Cu3Au-type Ir3Zr
functional: DFT-PBE
bulk modulus: 271 GPa

VSbO4 (P21/m)
functional: r²SCAN+rVV10
bulk modulus: 28 GPa

Cr2SiB2 (P63/mmc, No. 194), spin polarization neglected
functional: DFT-r2SCAN
bulk modulus: 253 GPa

NiCoFeGe (Pmn21, No. 31)
functional: DFT-r2SCAN
bulk modulus: 184 GPa

AlMoO4 (C2/m)
functional: r²SCAN+U
bulk modulus: 187 GPa

NiAs-type chromium antimonide (P63/mmc, No. 194)
functional: DFT-r2SCAN
bulk modulus: 77 GPa

protactinium (I4/mmm, No. 139), spin polarization neglected
functional: DFT-r2SCAN
bulk modulus: 100 GPa
experimental value: Pa (Pa-I, body-centered tetragonal, I4/mmm): bulk modulus 118 GPa (298 K, isothermal, Birch-Murnaghan fit, high-pressure X-ray diffraction)

TaZr2B6 (P6/mmm, No. 191)
functional: DFT-r2SCAN
bulk modulus: 266 GPa

V2NbKO8 (Pnma, No. 62)
functional: r²SCAN+rVV10
bulk modulus: 33 GPa

MoNbLi2O4 (P-6m2, No. 187)
functional: DFT-r2SCAN
bulk modulus: 163 GPa

Mo5V2Ti2C9 (P-6m2, No. 187)
functional: DFT-r2SCAN
bulk modulus: 327 GPa

cubic cesium strontium chloride (Pm-3m, No. 221)
functional: DFT-r2SCAN
bulk modulus: 23 GPa

Ru2TaB (Fm-3m, No. 225)
functional: DFT-r2SCAN
bulk modulus: 292 GPa

CaCu2Ge2 (I4/mmm)
functional: DFT-r2SCAN
bulk modulus: 88 GPa

L21 GaMnRu2
functional: DFT-r2SCAN
bulk modulus: 226 GPa

β-lithium gallate
functional: DFT-PBE
bulk modulus: 85 GPa

BeCo3W2 (Cmcm, No. 63), spin polarization neglected
functional: DFT-r2SCAN
bulk modulus: 296 GPa

Ru2ScSi2 (Pbcm, No. 57)
functional: DFT-r2SCAN
bulk modulus: 197 GPa

Cs2PbHgCl6 (C2/m)
functional: r²SCAN+rVV10
bulk modulus: 25 GPa

Os3ReTh2 (Amm2, No. 38)
functional: DFT-r2SCAN
bulk modulus: 211 GPa

EuCa3O4 (P4/mmm, No. 123)
functional: DFT-r2SCAN
bulk modulus: 112 GPa

PbZrO4 (I41/a)
functional: DFT-r2SCAN
bulk modulus: 172 GPa

Al3Co2 (P-3m1, No. 164)
functional: DFT-r2SCAN
bulk modulus: 126 GPa

Ti2AlB2 (P-6m2)
functional: DFT-PBE
bulk modulus: 157 GPa

Pd7Ga2 (C2/m)
functional: DFT-PBE
bulk modulus: 161 GPa

TiHgTl2Te4 (I-42m, No. 121)
functional: r²SCAN+rVV10
bulk modulus: 28 GPa

barium tungstate (I41/amd, No. 141)
functional: DFT-r2SCAN
bulk modulus: 57 GPa
experimental value: BaWO4 (scheelite, I41/a): bulk modulus 57 GPa (powder x-ray diffraction under pressure)

LaSBr (P21/c)
functional: DFT-r2SCAN
bulk modulus: 37 GPa

GdCuPb (P63/mmc)
functional: DFT-r2SCAN
bulk modulus: 73 GPa

OsTeSe (P213, No. 198)
functional: DFT-r2SCAN
bulk modulus: 151 GPa

CuRh5Mn2Sb2 (R3m, No. 160)
functional: DFT-r2SCAN
bulk modulus: 185 GPa

quadruple perovskite Cr4Cu3CeO12
functional: r²SCAN+U
bulk modulus: 228 GPa